Simulation summary

compound	symmetry	case	theory	calculated direct gap Eg,dir [eV]	experiment
VAu₃Se₄	P-43m	-	DSH	1.862	-
YK₂SbTe₄	P2/m	-	revPBE0	2.466	-
HfP₂O₆F₂	P-3m1	-	r²SCAN+rVV10	5.545	-
NaSbW₂O₈	I-4	-	DFT-HSE06	3.917	-
SnO2	P21	-	N12-SX	3.811	SnO2 (tetragonal, P42/mnm): band gap 3.6 eV
BeZn3Te4	P-43m	-	CAM-B3LYP	5.122	-
ordered BCl₁.₅I₁.₅	Pm	-	HSE06+D3	4.404	-
MgRb₂CsBr₅	Immm	+1.5% biaxial (100) strain at constant perpendicular cell length	DD-r²SCANH+SOC	6.773	-
MgCaPCl	R-3m	-	HSE06+D3	3.535	-
VLi₅O₅	C2/m	-	rev-vdW-DF2	1.660	-
SrHOBr	P6₃mc	-	DFT-HSE06	5.708	-
In₃PAs₂	P6₃mc	-	LAK	0.847	In3PAs2 (alloy, F-43m): band gap 0.7 eV (0 K, transmission edge and photoluminescence)